Computed values

Li47TcO23N [Pm] was studied in PBE0, where its energy above competing phases equals 165 meV/atom.

In experiments on CaSiO3 (perovskite, Pm-3m), the bulk modulus is 232 GPa (298 K, isothermal). wollastonite (monocalcium silicate) [P-1, #2] was studied in r2SCAN, where its bulk modulus equals 103 GPa.

B2 Lu3 Ni7 [P63/mmc, #194] was studied in r2SCAN, where its bulk modulus equals 161 GPa.

Co3 Ir2 Ni1 [P-62m, #189] was studied in r2SCAN, where its net moment equals 1.24 μB per atom.

a (001)-oriented Cu1 Na1 Se1 surface [P4/nmm, #129] was studied in the study of adsorption in HSE06+D4 (starting from r2SCAN's structures), where its adsorption energy of CO by HSE06+D4 equals -0.23 eV.

Within r2SCAN, a (20-27)-oriented C3 Mo2 Tc2 surface [P-6m2, #187] is found to have a surface energy of 3.43 J/m².

Co1 Ge1 O6 Te1 [P42nm, #102] was studied in r2SCAN+U, where its energy of formation equals -1.47 eV per atom.

Within r2SCAN+rVV10, Bi1 Cs1 Li2 [R-3m, #166] is found to have a net moment of 0.00 μB per atom.

Within r2SCAN, Al4 F15 Rh1 [R-3c, #167] is found to have a bulk modulus of 51 GPa.

Within r2SCAN+rVV10, a (100)-oriented Ir1 S1 Si1 surface [P21/c, #14] is found to have a surface energy of 1.06 J/m².

Experimentally, Ba2 Mg1 Mo1 O6 (Fm-3m) has a band gap of 2.7 eV (powder, diffuse reflectance). Ba2 Mg1 Mo1 O6 [Fm-3m, #225] was studied in r2SCAN, where its theoretical least direct gap equals 2.55 eV.

Within r2SCAN+rVV10, Al3 C3 Y1 [Pnma, #62] is found to have a net moment of 0.00 μB per atom.

Within r2SCAN, Cl4 Gd1 La3 O4 [Pmm2, #25] (remark: the magnetic order is undecided) is found to have a largest atomic moment of 6.86 μB, a magnetisation of 0.00 T and a lead of parallel spins over the best other order of 0.0 meV per magnetic atom.

Neutral V(Te) in Ag1 K1 Mg1 Te2 [I-4m2, #119] was studied in r2SCAN+rVV10, where its change of the net moment by a vacancy equals 0.00 μB.

Li2 N8 Sc2 Zr5 [P3m1, #156] was studied in PBEsol, where its theoretical band gap equals 0.00 eV.

a (10-17)-oriented B1 O3 Pb1 surface [R-3, #148] was studied in r2SCAN, where its surface energy equals 0.55 J/m².